Computed values

compound & space group & case & method & remark & result & measured \\
\hline
Nb2MnCoSb2 & R3m, rhombohedral & uniaxially strained by +1.5% along [11-20] & PBE & - & unit-cell edge length a 4.244 Å; cell parameter along the c axis 20.48 Å; density 8.393 g cm⁻³; avg. NN distance r_NN 2.544 Å; minimum first-shell coordination distance d_min of Nb 2.472 Å; longest center-to-vertex distance in the Nb coordination polyhedron 3.010 Å & - \\
NbCrN & P4/nmm & -0.5% biaxial strain in the (001) plane & PBE & - & average volume per atom 11.2 Å³/atom & unstrained NbCrN (P4/nmm): volume 11.36 Å³/atom (diffraction) \\
Ta3NbC4 & C2/c, monoclinic & - & SCAN & doubtful: it includes the strain energy of another functional's geometry & total energy with respect to the C2/m configuration with 42% unlike-atom pairs 0.103 meV atom⁻¹ & - \\
HfTiO4 & Pnc2, orthorhombic & (001) biaxial strain, ε = -2.4% & PBE & - & calculated energy gap 3.21 eV & HfTiO4 (orthorhombic, Pbcn): optical gap 3.42 eV (film, as deposited, indirect allowed transition, XPS Hf:Ti 0.48:0.52, optical absorption) \\